First-principles data

Within DFT-r2SCAN, orthorhombic Ho<sub>3</sub>FeB<sub>7</sub> (space group Cmcm, orthorhombic) (remark: 4f moments left out; the magnetic order is undecided) is found to have a total magnetic moment per atom of 0.05 Bohr magnetons per atom.

Within DFT-r2SCAN, θ-CuGa2 (space group P4/mmm) is found to have a total magnetic moment per atom of 0.00 Bohr magnetons per atom.

monoclinic Nb<sub>2</sub>O<sub>3</sub> (space group C2/c, monoclinic) was studied in DFT-r2SCAN, where its total magnetic moment per atom equals 0.00 Bohr magnetons per atom.

Within r²SCAN+rVV10, hexagonal Er<sub>3</sub>CuGeS<sub>7</sub> (space group P6<sub>3</sub>, hexagonal) (remark: 4f moments left out) is found to have a total magnetic moment per atom of 0.00 Bohr magnetons per atom.

Within DFT-HSE06, hexagonal RaIn<sub>2</sub>P<sub>2</sub> (space group P6<sub>3</sub>/mmc, hexagonal) is found to have a total magnetic moment per atom of 0.00 Bohr magnetons per atom.

Within DFT-r2SCAN, monoclinic Sm<sub>2</sub>NiMnO<sub>6</sub> (space group P2<sub>1</sub>/c, monoclinic) (remark: 4f moments left out) is found to have a total magnetic moment per atom of 0.50 Bohr magnetons per atom. Measurements on Sm2NiMnO6 (P21/c) find a saturation moment per atom of 0.51 μB (polycrystal, observed saturation magnetization at 2 K).

Within DFT-HSE06, tetragonal Ag<sub>2</sub>InGaS<sub>4</sub> (space group I-4, tetragonal) is found to have a total magnetic moment per atom of 0.00 Bohr magnetons per atom.

Within HSE06+D3, TbTeI (space group Pmmn) (remark: 4f moments left out) is found to have a total magnetic moment per atom of 0.00 Bohr magnetons per atom.

Within r²SCANh, orthorhombic LuSc<sub>7</sub>Al<sub>24</sub>N<sub>32</sub> (space group Cmm2, orthorhombic) is found to have a total magnetic moment per atom of 0.00 Bohr magnetons per atom.

Within r²SCAN+U, trigonal CuMn<sub>2</sub>O<sub>6</sub> (space group P-31m, trigonal) is found to have a total magnetic moment per atom of 0.33 Bohr magnetons per atom.

Mg2CdZnSe4 (space group I-42m) was studied in DFT-HSE06, where its total magnetic moment per atom equals 0.00 Bohr magnetons per atom.

NbW4 (space group C2/m) was studied in DFT-r2SCAN, where its total magnetic moment per atom equals 0.00 Bohr magnetons per atom.

rhombohedral Hf<sub>2</sub>AsTe<sub>2</sub> (space group R-3m, rhombohedral) was studied in optB86b-vdW, where its total magnetic moment per atom equals 0.00 Bohr magnetons per atom.

Within r²SCAN+rVV10, monoclinic KCdBr<sub>3</sub> (space group C2/c, monoclinic) is found to have a total magnetic moment per atom of 0.00 Bohr magnetons per atom.

tetragonal Ba<sub>4</sub>Hf<sub>3</sub>O<sub>10</sub> (space group I4/mmm, tetragonal) was studied in r²SCAN+rVV10, where its total magnetic moment per atom equals 0.00 Bohr magnetons per atom.

Within DFT-r2SCAN, Li4Fe3Cr3Sb2O16 (space group Cm) (remark: the magnetic order is undecided) is found to have a total magnetic moment per atom of 0.00 Bohr magnetons per atom.